Simulation summary

ScFeGe [I4/mmm] (spins ferromagnetic) was studied in PBEsol+SOC, where its electronic density of states near the Fermi level (within about 0.4 eV) equals 0.622 states/eV per atom, its maximum site-projected spin moment equals 0.311 μB and its largest absolute orbital contribution to an atom's magnetic moment equals 0.015 μB. When ScFeGe (hexagonal Fe2P-type, P-62m) is measured, the ordered moment is 0.53 μB (single crystal, for Fe, 4 K, single-crystal neutron diffraction).
Al$_{3}$Ga$_{5}$NSb$_{7}$ [Pmm2] was studied in HSE06, where its electronic density of states near the Fermi level (within about 0.4 eV) equals 0.072 states/eV per atom.
Within PBEsol, V$_{15}$Ti [Pm$\bar{3}$m] is found to have an electronic density of states near the Fermi level (within about 0.4 eV) of 1.641 states/eV per atom.
Within PBEsol, PdNiV [Pmmn] (keeping the NbNiPd lattice) is found to have an electronic density of states near the Fermi level (within about 0.4 eV) of 1.031 states/eV per atom.
weberite-type Ag$_{2}$Te$_{2}$O$_{7}$ ((001) plane strained biaxially by -0.75%) was studied in r²SCAN (remark: doubtful: the average over energy may be far from the value at the Fermi level itself, and can even change the other way), where its electronic density of states near the Fermi level (within about 0.4 eV) equals 0.295 states/eV per atom.
ordered SnS$_{1.25}$Te$_{0.75}$ [P3m1] (uniaxial strain ε = +2% along [1$\bar{1}$00]) was studied in rev-vdW-DF2, where its electronic density of states near the Fermi level (within about 0.4 eV) equals 0.351 states/eV per atom, its strain energy E$_{s}$ equals 1.618 meV atom⁻¹ and its uniaxial tensile stress (negative in compression) equals 1.092 GPa.
InPdCoHf [F$\bar{4}$3m] was studied in BEEF-vdW, where its electronic density of states near the Fermi level (within about 0.4 eV) equals 0.700 states/eV per atom.
Within r²SCAN, Al$_{3}$Zr$_{5}$ [I4/mcm] (uniaxial strain ε = -0.75% along [001]) (remark: doubtful: the average over energy may be far from the value at the Fermi level itself, and can even change the other way) is found to have an electronic density of states near the Fermi level (within about 0.4 eV) of 1.027 states/eV per atom.
Ti$_{2}$VSi$_{3}$C$_{6}$ [P3m1] (uniaxial strain ε = +2% along [11$\bar{2}$0]) was studied in r²SCAN, where its electronic density of states near the Fermi level (within about 0.4 eV) equals 0.284 states/eV per atom, its strain energy E$_{s}$ equals 4.277 meV atom⁻¹ and its uniaxial tensile stress (negative in compression) equals 5.971 GPa.
Pd5Ag2Cu2Sn3 [Imm2] (-2.4% uniaxial strain along [001]) was studied in HISS, where its electronic density of states near the Fermi level (within about 0.4 eV) equals 0.276 states/eV per atom.
C$_{18}$H$_{12}$CuS$_{12}$ [P$\bar{1}$] ((010) plane strained biaxially by +1.5%) was studied in LDA, where its electronic density of states near the Fermi level (within about 0.4 eV) equals 0.137 states/eV per atom.
Within LAK, TiReS4 [P-3m1] is found to have an electronic density of states near the Fermi level (within about 0.4 eV) of 0.458 states/eV per atom, a spin polarization P close to the Fermi level of 37.06 % and a maximum site-projected spin moment of 0.924 μB.
Within SCAN+rVV10, RuTa$_{15}$ [Pm$\bar{3}$m] (5 GPa) is found to have an electronic density of states near the Fermi level (within about 0.4 eV) of 1.117 states/eV per atom.
ZnHf$_{4}$C$_{3}$ [P6$_{3}$/mmc] was studied in OFR2, where its electronic density of states near the Fermi level (within about 0.4 eV) equals 0.314 states/eV per atom.
CuCoMg$_{2}$N$_{2}$ [Pmmm] was studied in r²SCAN, where its electronic density of states near the Fermi level (within about 0.4 eV) equals 0.169 states/eV per atom and its maximum site-projected spin moment equals 1.521 μB.
Within PBEsol, MoO$_{2}$ [Pa$\bar{3}$] (shear strain of +3.6% between the [001] and [110] directions) is found to have an electronic density of states near the Fermi level (within about 0.4 eV) of 0.494 states/eV per atom, a spin polarization P close to the Fermi level of 23.90 %, a maximum site-projected spin moment of 1.711 μB, a strain energy E$_{s}$ of 5.167 meV atom⁻¹ and a stress in shear of 4.426 GPa.
Within SCAN, SnGa$_{5}$Ba$_{5}$ [P$\bar{6}$m2] ((0001) plane strained biaxially by +2.4%) is found to have an electronic density of states near the Fermi level (within about 0.4 eV) of 0.367 states/eV per atom.
Within MVS, Ir$_{10}$VTa [Imm2] is found to have an electronic density of states near the Fermi level (within about 0.4 eV) of 0.840 states/eV per atom.
Mo2IrNiSi2 [F-43m] (at 8 GPa) was studied in r²SCAN, where its electronic density of states near the Fermi level (within about 0.4 eV) equals 0.873 states/eV per atom.
Mo$_{3}$Nb$_{2}$Se$_{10}$ [Cm] ((001) plane strained biaxially by -3.6%) was studied in rVV10, where its electronic density of states near the Fermi level (within about 0.4 eV) equals 0.341 states/eV per atom, its strain energy E$_{s}$ equals 22.67 meV atom⁻¹ and its half-trace of the in-plane stress tensor (compression negative) equals -5.105 GPa.
Ni$_{3}$PdIr$_{3}$Fe$_{7}$ [P4mm] was studied in PBEsol, where its electronic density of states near the Fermi level (within about 0.4 eV) equals 1.038 states/eV per atom, its spin polarization P close to the Fermi level equals -17.45 % and its maximum site-projected spin moment equals 2.804 μB.
Within r²SCAN, BiS [P$\bar{3}$m1] (remark: doubtful) is found to have an electronic density of states near the Fermi level (within about 0.4 eV) of 0.137 states/eV per atom.
Within PBEsol, NbTa5Mo6 [Immm] (at 3 GPa) is found to have an electronic density of states near the Fermi level (within about 0.4 eV) of 0.694 states/eV per atom.
Within rVV10, VTaS$_{4}$ [C2/m] is found to have an electronic density of states near the Fermi level (within about 0.4 eV) of 0.448 states/eV per atom, a spin polarization P close to the Fermi level of -27.85 % and a maximum site-projected spin moment of 1.052 μB.